DFT results

LaYCo2Bi4 [P4mm], 1 + 1 superlattice | PBEsol+DMFT | maximum dynamically screened moment of a d shell in the paramagnetic state 0.771 Bohr magnetons | highest instantaneous on-site magnetic moment of the d electrons 1.546 Bohr magnetons | quasiparticle mass renormalization 2.441
FeCoPt2Ni2 [P-6m2], 1 + 1 superlattice | WC (remark: doubtful: it includes the strain energy of another functional's geometry) | formation enthalpy -0.05 eV atom⁻¹
tetragonal Ti<sub>4</sub>CdAu [P4/mmm], (1+1) SL | DFT-PBEsol | Debye temperature derived from elastic moduli 310.2 K
Al3SbTe2 [I4/mmm] | BLYP (remark: doubtful: it includes the strain energy of another functional's geometry) | formation enthalpy -0.18 eV atom⁻¹
tetragonal PdPtSi [P4/mmm], (2+2) SL | DFT-PBEsol | Debye temperature derived from elastic moduli 313.4 K
orthorhombic MnCo<sub>3</sub>Ga<sub>2</sub> [Cmmm] | SCAN+rVV10 | computed electronic band gap 0.00 eV
CaMnO2 [Pmmm], 3 + 3 superlattice | DFT-r2SCAN | net magnetic moment μ 1.25 μ_B/atom
CoIrAl2 [P4/mmm], 4 + 4 superlattice | DFT-HSE06 | near-Fermi-level density of states (DOS, window half-width ≈ 0.4 eV) 0.224 states/eV per atom | electron spin polarization in an energy window around E<sub>F</sub> 6.93 % | largest local magnetic moment (spin contribution) 1.046 Bohr magnetons
rock-salt NbC [Fm-3m] | rMS-RPBEl | volume per atom 11.2 Å³ per atom; vs measured: volume = 11.16 Å³/atom (diffraction)
Ga2AlInPAs3 [Pm], 3 + 3 superlattice | r2SCANh | computed electronic band gap 1.37 eV
rhombohedral ordered Ba<sub>0.5</sub>Sr<sub>0.5</sub>Ni<sub>3</sub> [R-3m], (2+2) SL | MS-PBEl | net magnetic moment μ 0.14 μ_B/atom
tetragonal Ta<sub>4</sub>AuGa [I422] | DFT-r2SCAN | near-Fermi-level density of states (DOS, window half-width ≈ 0.4 eV) 0.562 states/eV per atom